First-principles data

Within PBEsol, NaUO3 in Pm-3m is found to have a D_calc of 6.663 g/cm³, a mean nearest-neighbour (NN) spacing of 2.303 Å, a lattice parameter along the a axis of 4.254 Å and an average of the 12 shortest interatomic distances from the Na site of 3.008 Å. Experiment gives NaUO3 (orthorhombic CaTiO3 type, Pnma) a density of 7.2 g/cm³ (X-ray density, X-ray powder diffraction).
Within LDA, SrCaPd2Al6 in Amm2 is found to have an electronic DOS in a window of about ±0.2 eV centered on the Fermi energy of 0.430 states/eV per atom.
Within MACE-MPA-0 (machine-learned potential), La2ScO2 in I4/mmm (remark: doubtful: it relaxed to a cell whose proportions differ from the given one's by over 8%) is found to have a bulk modulus B0 of 36 GPa.
Ti3TaCo4Ga4 in Pmm2 was studied in PBEsol, where its cell volume per atom equals 13.4 Å^3/atom.
RuCu2O5 in I4mm (-2.4% biaxial strain in the (001) plane) was studied in mBEEF, where its electronic DOS in a window of about ±0.2 eV centered on the Fermi energy equals 0.215 states/eV per atom.
Within SevenNet-l3i5 (machine-learned potential), Co3AgCu4 in Pmm2 is found to have a lowest optical-branch frequency at the BZ center (negative for an imaginary mode) of 65.20 1/cm.
Within HSE06, Cs3SO4Cl in P-43m is found to have an E_form of -1.90 eV/atom.
Within PBEsol, MgHgCdTe3 in P3m1 is found to have a calculated minimum direct energy gap of 0.296 eV.
Within PET-OMAD-S+D3(BJ) (machine-learned potential), As2SnTeSe4 in P1 is found to have an E_form of -0.03 eV/atom.
Within BEEF-vdW, Cu7Ru in Fm-3m (remark: doubtful: it includes the strain energy of another functional's geometry) is found to have an E_form of 0.17 eV/atom.
Within optB88-vdW, AlN in P63/mmc is found to have a calculated minimum direct energy gap of 2.738 eV. In experiments on AlN (F-43m), the smallest direct gap is 5.93 eV (film, spectroscopic ellipsometry).
Within HSE06, Mg2Cu2BiSb in P-4m2 is found to have a lowest optical-branch frequency at the BZ center (negative for an imaginary mode) of 50.53 1/cm.
In2Ga3As2Sb3 in R3m (-0.8% biaxial strain in the (0001) plane) was studied in PET-OMAD-S+D3(BJ) (machine-learned potential), where its cell volume per atom equals 27.2 Å^3/atom.
Within r²SCAN+SOC, Tl2LiMnH6 in P-3m1 is found to have a magnetic moment per atom of 0.20 Bohr magnetons per atom.
Within EAM (force field), CoPdFe in Imm2 (remark: without LO-TO splitting) is found to have a maximum zone-center phonon frequency (no LO-TO splitting) of 240 1/cm.
Within RPA@r²SCAN, CH3Cl in Cmc21 is found to have an E_form of -0.28 eV/atom.
TiPd3 in Pmmn (-1.5% biaxial strain in the (001) plane) was studied in r2SCAN, where its cell volume per atom equals 14.7 Å^3/atom. In experiments on unstrained TiPd3 (Pm-3m), the volume is 13.94 Å³/atom (diffraction).
ScSbIn2O6 in R3 was studied in r2SCAN, where its cell volume per atom equals 13.1 Å^3/atom.
HoInSe2 in R-3m was studied in AM05+U, where its magnetic moment per atom equals 0.91 Bohr magnetons per atom.
Within LDA, Sr2CdH6 in P-3m1 is found to have a cell volume per atom of 11.8 Å^3/atom.
CrOs3 in Pmmn was studied in HISS (remark: without LO-TO splitting), where its maximum zone-center phonon frequency (no LO-TO splitting) equals 282 1/cm.
TiCoNiAl in F-43m was studied in r2SCAN, where its electronic DOS in a window of about ±0.4 eV centered on the Fermi energy equals 0.360 states/eV per atom and its near-EF spin polarization equals 28.47 %.
Within HSEsol, AgCo4Ni3 in P3m1 (-2.25% biaxial strain in the (0001) plane, other dimensions held) (remark: doubtful: the cells may be in different spin or electronic states, so their differences needn't come from the stated change) is found to have an electronic DOS in a window of about ±0.2 eV centered on the Fermi energy of 0.302 states/eV per atom, a near-EF spin polarization of -33.00 % and a largest atomic spin magnetic moment of 2.097 Bohr magnetons.
CsClF2 in R-3m was studied in PET-MAD-S 1.6 (machine-learned potential) (remark: without LO-TO splitting), where its maximum zone-center phonon frequency (no LO-TO splitting) equals 446 1/cm.
Within PET-OMat-S (machine-learned potential), Co2Cu3Ni3 in Pm (remark: without LO-TO splitting) is found to have a maximum zone-center phonon frequency (no LO-TO splitting) of 274 1/cm.
Pb2CdBr6 in P-31m (-1.5% uniaxial strain along [11-20]) was studied in SCAN, where its calculated minimum direct energy gap equals 3.128 eV.
Within r2SCAN, Rb2Sb2TeSe3 in P1 is found to have an electron effective mass m* of 0.48 m0.
InAs in P63mc (on the lattice of InSb) was studied in PBEsol, where its elastic stiffness c44 equals 18.59 GPa, its polycrystalline Poisson's ratio ν (Hill average) equals 0.064, its speed of sound (longitudinal, polycrystalline) equals 3.128 km/s, its polycrystalline shear wave velocity equals 2.135 km/s and its Debye temperature from elastic constants equals 212.5 K. When unstrained InAs (F-43m) is measured, the Poisson's ratio is 0.3, the longitudinal speed of sound is 4.28 km/s and the transverse speed of sound is 2.35 km/s. When unstrained InAs (sphalerite, F-43m) is measured, the Debye temperature is 249 K (0 K).
Within SevenNet-l3i5 (machine-learned potential), CaMnAu2 in Fm-3m is found to have an elastic stiffness c11 of 92.62 GPa, an elastic stiffness c12 of 69.31 GPa and an elastic stiffness c44 of -8.62 GPa.
Ti2Co5NiAl4 in I4/mmm (+1.5% uniaxial strain along [001], other dimensions held) was studied in PBEsol, where its electronic DOS in a window of about ±0.4 eV centered on the Fermi energy equals 0.703 states/eV per atom, its total energy per atom referenced to zero strain equals 2.404 meV per atom and its σ (uniaxial, tension positive) equals 3.678 GPa.
Within HSE06+D3, V2O5 in P-1 is found to have a cell volume per atom of 13.8 Å^3/atom. In experiments on V2O5 (Pmmn), the volume is 12.91 Å³/atom (diffraction).
Mn3Co4Ga in P4/mmm was studied in PBEsol, where its electronic DOS in a window of about ±0.2 eV centered on the Fermi energy equals 0.710 states/eV per atom, its near-EF spin polarization equals 86.37 % and its largest atomic spin magnetic moment equals 2.724 Bohr magnetons.